DFT results

According to SevenNet-0 (machine-learned potential), ordered Hg0.5Zn0.5Se (space group P3m1) has a B_0 of 47 GPa.
According to DFT-r2SCAN, Mg2SnTiO6 (space group Pmm2) has a calculated smallest direct gap of 2.965 eV.
At the rev-vdW-DF2 level, ordered Zr0.5Ti0.5Te2 (space group P-3m1) shows a crystallographic density D_x of 6.381 g/cm^3, a mean nearest-neighbour (NN) spacing of 2.839 Å, an a-axis lattice constant of 3.848 Å, a length of lattice vector c of 13.18 Å and a mean distance d_avg of the 6 nearest atoms from the Zr site of 2.892 Å.
According to GW (G0W0 from PBE), SnGeS2 (space group Pmc21) has a calculated smallest direct gap of 1.540 eV.
According to PET-OMAD-S (machine-learned potential), Cu3PAs (space group P-6m2) has a formation energy of 0.20 eV atom⁻¹.
Experiment gives BiScO3 (C2) a volume of 13.73 Å³/atom (diffraction). According to DFT-PBE, BiScO3 (bismuth scandate) (space group R3m) has an atomic volume of 15.1 Å³/atom.
According to DFT-PBEsol, FeSb2 (iron diantimonide) (space group Pnnm) ((010)-plane biaxial strain: -0.75%) has a strain-induced change in total energy of 1.883 meV per atom and a mean biaxial stress (tension positive) of -2.163 GPa.
In experiments on CuCl (P63mc), the volume is 21.25 Å³/atom (diffraction). At the PBE+D3(BJ) level, β-copper(I) chloride shows an atomic volume of 19.2 Å³/atom.
According to PBE+D3(BJ), MoReS3Se (space group P3m1) has a magnetic moment of 0.04 μB/atom.
According to DFT-PBE, Hf3NiSi4 (space group Pm) has a density of electronic states g(E) within roughly 0.2 eV on either side of the Fermi level of 0.462 states/eV per atom.
According to GFN1-xTB (tight binding), BAl3P2As2 (space group P3m1) has an isotropic shear modulus μ (Hill approximation) of 37.08 GPa, an E_Hill of 96.68 GPa, an elastic constant C11 of 134.2 GPa, an elastic constant C12 of 59.80 GPa, an elastic constant C13 of 43.30 GPa and an elastic constant C33 of 179.2 GPa.
According to DFT-r2SCAN, ScAl2BN4 (space group P3m1) has an atomic volume of 10.3 Å³/atom.
At the DFT-PBE level, ordered Sn0.25Si0.75O2 (space group C2) shows a hole effective mass (harmonic mean over directions) of 3.758 m0.
According to DFT-r2SCAN, Cu12Sn3Sb (space group Pmm2) has a density of electronic states g(E) within roughly 0.4 eV on either side of the Fermi level of 0.231 states/eV per atom.
According to DFT (LDA), ordered InSe0.75S0.25 (space group P3m1) (remark: without LO-TO splitting) has a maximum zone-center phonon frequency (no LO-TO splitting) of 267 1/cm.
At the DFT-PBE level, LiFeAsO4 (lithium iron arsenate) (space group I-4) shows a crystallographic density D_x of 3.490 g/cm^3, a mean nearest-neighbour (NN) spacing of 1.815 Å, an a-axis lattice constant of 4.924 Å, a length of lattice vector c of 7.917 Å and a mean distance d_avg of the 4 nearest atoms from the Fe site of 2.007 Å.
In experiments on GaAl2N3 (alloy, P63mc), the refractive index is 2.211 (film, along c, prism coupling at 632.8 nm). According to DFT-PBEsol, GaAl2N3 (space group Immm) (-0.8% [100] uniaxial strain) has a lowest q = 0 optical phonon frequency ν_opt (minus sign if imaginary) of 198.1 1/cm, an average high-frequency dielectric constant of 5.908 and a static refractive index n(0) averaged over directions of 2.430.
According to DFT-PBE, Ta3FeAl2C (space group Fd-3m) has a magnetic moment of 0.00 μB/atom.
At the PBE+D3(BJ) level, MoVS2Se2 (space group P3m1) ((0001)-plane biaxial strain: +3%) shows a strain along the (0001) plane normal of -1.269 %.
At the DFT (LDA) level, RbN2 (space group I4/mmm) ((100)-plane biaxial strain: +1.5%) (remark: without LO-TO splitting) shows a maximum zone-center phonon frequency (no LO-TO splitting) of 1943 1/cm.
According to GFN1-xTB (tight binding), ordered MoS1.5Se0.5 (space group P-3m1) (remark: doubtful: it relaxed to a cell whose proportions differ from the given one's by over 8%) has a calculated smallest direct gap of 0.505 eV.
Experiment gives unstrained TiO2 (anatase, I41/amd) a smallest direct gap of 3.5 eV. At the DFT-HSE06 level, alpha-PbO2-type titanium dioxide ((010)-plane biaxial strain: +3%) shows a calculated smallest direct gap of 3.664 eV.
At the DFT-r2SCAN level, HfTi2CN2 (space group P3m1) (using the HfZr2CN2 cell parameters) shows a mean nearest-neighbour (NN) spacing of 2.276 Å and a mean distance d_avg of the 6 nearest atoms from the Ti site of 2.289 Å.
According to rigid-ion Morse (force field), cuprite (cuprous oxide) ((110) biaxial strain, ε_∥ = +2.4%, ε_⊥ = 0) has a lowest q = 0 optical phonon frequency ν_opt (minus sign if imaginary) of 53.96 1/cm.
At the DFT (LDA) level, Ruddlesden-Popper barium orthostannate (space group I4/mmm) shows a calculated E_gap of 2.42 eV.
At the DFT-r2SCAN level, ordered Ga0.75Al0.25As (space group P3m1) (uniaxial strain ∥ [0001]: +3.6%, transverse dimensions constant) shows a lowest q = 0 optical phonon frequency ν_opt (minus sign if imaginary) of 58.40 1/cm.
According to DFT-PBE, La2YLuO6 (space group P3m1) (at 3 GPa) has a (V − V_0)/V_0 of -2.290 %.
According to DFT-PBE, CaCdF4 (space group P4/mmm) ((100)-plane biaxial strain: +0.8%) (remark: without LO-TO splitting) has a maximum zone-center phonon frequency (no LO-TO splitting) of 371 1/cm.
According to DFT-PBE, Cd2SnMgO4 (space group P4mm) has a crystallographic density D_x of 5.849 g/cm^3, a mean nearest-neighbour (NN) spacing of 2.158 Å, an a-axis lattice constant of 4.013 Å, a length of lattice vector c of 7.611 Å and a mean distance d_avg of the 4 nearest atoms from the Mg site of 2.008 Å.
At the DFT-PBE level, Ti2NbN3 (space group P-3m1) (+1.5% [0001] uniaxial strain) shows an a-axis lattice constant of 3.019 Å, a length of lattice vector c of 7.636 Å, a crystallographic density D_x of 6.354 g/cm^3, a mean nearest-neighbour (NN) spacing of 2.140 Å, a shortest Ti nearest-neighbour distance of 2.122 Å and a longest Ti bond length in the first coordination shell of 2.139 Å.
Experiment gives SrHfO3 (Pm-3m) a band gap of 6.1 eV (cubic perovskite). At the GW (G0W0 from LDA) level, cubic strontium hafnate shows a calculated E_gap of 5.77 eV.
At the DFT-r2SCAN level, Ge6SiO8 (space group P6_3mc) shows a calculated E_gap of 2.98 eV.